[PBEsol] orthorhombic HfOTi₂ [Cmmm]: density of states within about 0.2 eV of the Fermi level = 0.513 states/eV per atom, mean Fermi velocity = 3.305 10⁵ m/s, shear modulus (Hill average) = 100.2 GPa, Young's modulus (Hill average) = 249.2 GPa, Drude plasma energy (mean over directions) = 3.625 eV, resistivity times mean free path, ρλ (mean over directions) = 15.71 10⁻¹⁶ Ω m²
[PBEsol] tetragonal AlPd₆Ta [P4/mmm]: density of states within about 0.2 eV of the Fermi level = 0.119 states/eV per atom, shear modulus (Hill average) = 99.61 GPa, Young's modulus (Hill average) = 258.3 GPa, elastic constant C11 = 311.3 GPa, elastic constant C12 = 165.7 GPa, elastic constant C13 = 162.4 GPa
[PBEsol+DMFT] D019 Fe₃Ga, +1.6% axial strain along [0001] at fixed cross-section: largest lasting moment of a d shell in the paramagnet = 1.527 μB, largest instantaneous moment of a d shell = 2.215 μB, mass enhancement of the quasiparticles = 3.922
[HSE06] orthorhombic Bi₂CsF₇ [Cmmm], ε_[001] = +0.75%, uniaxial: lattice constant a = 7.302 Å, lattice constant b = 11.95 Å, lattice constant c = 4.588 Å, density = 5.674 g/cm³, mean distance to the nearest neighbour = 2.406 Å, shortest distance from F to its first shell of neighbours = 2.298 Å
[r2SCAN] cubic Al₆BGaN₈ [F4̄3m], at a pressure of 4.5 GPa: lattice constant a = 8.554 Å, density = 3.762 g/cm³, mean distance to the nearest neighbour = 1.796 Å, shortest distance from Ga to its first shell of neighbours = 1.891 Å, longest distance from Ga to its first shell of neighbours = 1.891 Å, change in volume = -1.944 %
[PET-MAD-S 1.6 (machine-learned potential)] tetragonal AsCdCs [P4/nmm]: elastic constant C44 = 11.34 GPa, Poisson's ratio (Hill average) = 0.227, longitudinal speed of sound in a polycrystal = 2.604 km/s, transverse speed of sound in a polycrystal = 1.547 km/s, elastic Debye temperature = 160.8 K
[WC] hexagonal CdTi₂ [P6₃/mmc]: calculated band gap = 0.00 eV
[HSE06] GeSnS2Se2 [Pm], on the lattice of HfSnS2Se2: calculated band gap = 1.16 eV
[N12] tetragonal MgTiZn [P4/nmm]: elastic constant C33 = 111.4 GPa, elastic constant C44 = 73.34 GPa, Poisson's ratio (Hill average) = 0.232, longitudinal speed of sound in a polycrystal = 5.541 km/s, transverse speed of sound in a polycrystal = 3.272 km/s, elastic Debye temperature = 418.1 K
[r2SCAN] tetragonal MnN₂Sn [I4̄2d], same cell size and shape as ZnSnN₂: mean distance to the nearest neighbour = 2.055 Å, mean distance from the Mn site to its 4 nearest neighbours = 2.073 Å
[r2SCAN+SOC] Ta5W4 [P-3m1]: volume = 16.9 Å³ per atom
[r2SCAN] Ba3BPO3 [P63/mmc]: volume = 22.4 Å³ per atom; vs experiment: volume = 22.13 Å³/atom (diffraction)